Computed values

[r2SCAN] CuInS4Si in I-4, no. 82, lattice parameters set to CuInSiSe4 values (remark: without LO-TO splitting): top zone-centre optical mode = 464 cm-1
[r2SCAN] Cu4NiSn in F-43m, no. 216 (remark: without LO-TO splitting): top zone-centre optical mode = 365 cm-1
[PBEsol] N5Nb2Ta2Ti in P3m1, no. 156 (remark: without LO-TO splitting): top zone-centre optical mode = 635 cm-1
[PBEsol] Ga3N8Sc5 in Pmmm, no. 47 (remark: without LO-TO splitting): top zone-centre optical mode = 679 cm-1
[HSE06] hexagonal gadolinium sesquioxide (remark: without LO-TO splitting): top zone-centre optical mode = 479 cm-1; vs experiment: Gd2O3 (Ia-3): highest zone-centre phonon = 569 cm⁻¹ (powder, Raman)
[PBEsol] copper(I) arsenide (Cu3As) in P6322, no. 182 (remark: without LO-TO splitting): top zone-centre optical mode = 250 cm-1
[PBEsol] GaH4InNa2 in Amm2, no. 38, +1.6% [001] uniaxial strain (remark: without LO-TO splitting): top zone-centre optical mode = 1612 cm-1
[SG4] MoTa3W2 in P4/mmm, no. 123 (remark: without LO-TO splitting): top zone-centre optical mode = 230 cm-1
[PET-OMat-S (machine-learned potential)] GeSn2Te3 in P-3m1, no. 164 (remark: without LO-TO splitting): top zone-centre optical mode = 141 cm-1
[r2SCAN+D3(BJ)] Se2Te6TiZr3 in P2/m, no. 10 (remark: without LO-TO splitting): top zone-centre optical mode = 245 cm-1
[PET-OMat-S (machine-learned potential)] RhV in P2/m, no. 10 (remark: without LO-TO splitting): top zone-centre optical mode = 281 cm-1
[PBEsol] Ga5Al2SbAs6 in R3m, +3% uniaxial strain along [11-20], other dimensions held (remark: without LO-TO splitting): top zone-centre optical mode = 359 cm-1
[PBEsol] Ba4PPt in P2/m, no. 10, biaxially strained by +1% in the (010) plane, cell otherwise fixed (remark: without LO-TO splitting): top zone-centre optical mode = 207 cm-1
[PBEsol] NiPdSi in P4/nmm, no. 129 (remark: without LO-TO splitting): top zone-centre optical mode = 437 cm-1
[r2SCAN] BIn4N2Sb3 in R3m, no. 160 (remark: without LO-TO splitting): top zone-centre optical mode = 1045 cm-1
[PET-OMat-S (machine-learned potential)] Al4As3B2Sb3 in P3m1, no. 156 (remark: without LO-TO splitting): top zone-centre optical mode = 589 cm-1
[SOGGA] Co2GaRu in Fm-3m, no. 225 (remark: without LO-TO splitting): top zone-centre optical mode = 242 cm-1
[MACE-MPA-0 (machine-learned potential)] HgIn4P4Se in R3m, no. 160 (remark: without LO-TO splitting): top zone-centre optical mode = 326 cm-1
[Stillinger-Weber (force field)] CdS3TeZn3 in P3m1, no. 156, under 0.5 GPa pressure (remark: without LO-TO splitting): top zone-centre optical mode = 445 cm-1
[PBEsol] NbSc2Se8Ta in C2, no. 5 (remark: without LO-TO splitting): top zone-centre optical mode = 275 cm-1
[PBEsol] Ga6La in P4/mmm, no. 123 (remark: without LO-TO splitting): top zone-centre optical mode = 273 cm-1
[HSEsol] BiGeV in I4mm, no. 107 (remark: without LO-TO splitting): top zone-centre optical mode = 250 cm-1
[PBEsol] GeLi2S4Zn in I-42m, no. 121 (remark: without LO-TO splitting): top zone-centre optical mode = 403 cm-1
[PET-MAD-S 1.6 (machine-learned potential)] CaMgP2Sr in Cmc21, no. 36 (remark: without LO-TO splitting): top zone-centre optical mode = 349 cm-1
[PET-OMat-S (machine-learned potential)] AgScSnZn in Pmmm, no. 47 (remark: without LO-TO splitting): top zone-centre optical mode = 229 cm-1
[PET-OMAD-S (machine-learned potential)] In2N4ScY in P4/mmm, no. 123, biaxially strained by +1.2% in the (001) plane (remark: without LO-TO splitting): top zone-centre optical mode = 506 cm-1
[r2SCAN] cadmium carbodiimide (CdCN2) in I-42d, no. 122 (remark: without LO-TO splitting): top zone-centre optical mode = 2076 cm-1
[PET-OMAD-S (machine-learned potential)] NbSi5Mo2Ru4 in I4/mmm (remark: without LO-TO splitting): top zone-centre optical mode = 407 cm-1
[r2SCAN] B20 NiSi in P213 (remark: without LO-TO splitting): top zone-centre optical mode = 388 cm-1; vs experiment: NiSi (Pnma): highest zone-centre phonon = 398 cm⁻¹ (film, Raman scattering at room temperature)
[LDA] AgCd2Sc in Fm-3m, no. 225 (remark: without LO-TO splitting): top zone-centre optical mode = 222 cm-1
[r2SCAN] YZr2N3 in P-3m1 (remark: without LO-TO splitting): top zone-centre optical mode = 484 cm-1
[r2SCAN] zinc-blende gallium mononitride, under 12 GPa pressure (remark: without LO-TO splitting): top zone-centre optical mode = 590 cm-1; vs experiment: GaN (F-43m) at ambient pressure: highest zone-centre phonon = 552 cm⁻¹